WC predicts that Ni3Cu3Sn2 (R3m) (at 4.5 GPa) has a calculated band gap of 0.00 eV.
SevenNet-l3i5 (machine-learned potential) gives Mg4Hg3O7 (R-3m) a lowest optical phonon frequency at Γ (imaginary shown as negative) of -76.52 cm^-1.
PBEsol gives Na2OsSe4 (P-62m) an electronic density of states near the Fermi level (within about 0.4 eV) of 0.725 states/eV per atom.
PET-OMAD-S (machine-learned potential) predicts that FeSi-type GeRu has a volume per atom of 14.0 Å3/atom.
PBE predicts that disilver telluride (F-43m) (pressure: 0.5 GPa) has a volume per atom of 24.2 Å3/atom. In experiments on Ag2Te (P21/c) at ambient pressure, the volume is 22.61 Å³/atom (diffraction).
MACE-MPA-0 (machine-learned potential) predicts that Cd3ZnS2Se2 (P3m1) has a volume per atom of 26.6 Å3/atom.
revPBE predicts that Al2Bi3Ga (P3m1) (remark: doubtful) has an electronic density of states near the Fermi level (within about 0.2 eV) of 0.020 states/eV per atom.
LDA predicts that TaHfW2N4 (Cm) has a volume per atom of 10.3 Å3/atom.
HSE06@PBE predicts that Ruddlesden-Popper O4Sr2Zr (I4/mmm) (pressure: 4 GPa) has a calculated min. direct gap of 5.305 eV.
LDA gives a sheet of MnC2N2S2 (remark: doubtful) an electronic density of states near the Fermi level (within about 0.2 eV) of 0.190 states/eV per atom and a spin polarisation of the electronic states near the Fermi level of -97.79 %.
r2SCAN gives MgCdZn2S4 (P3m1) (-0.75% biaxial strain in the (0001) plane) a hole conductivity effective mass (directional harmonic mean) of 0.596 m_0, an energy difference ΔE with respect to the unstrained lattice of 0.927 meV per atom and an average in-plane normal stress (+ tensile, − compressive) of -0.916 GPa.
PBEsol predicts that CdSnSi2O7 (C2) (-0.75% biaxial strain in the (001) plane) has a hole conductivity effective mass (directional harmonic mean) of 1.984 m_0.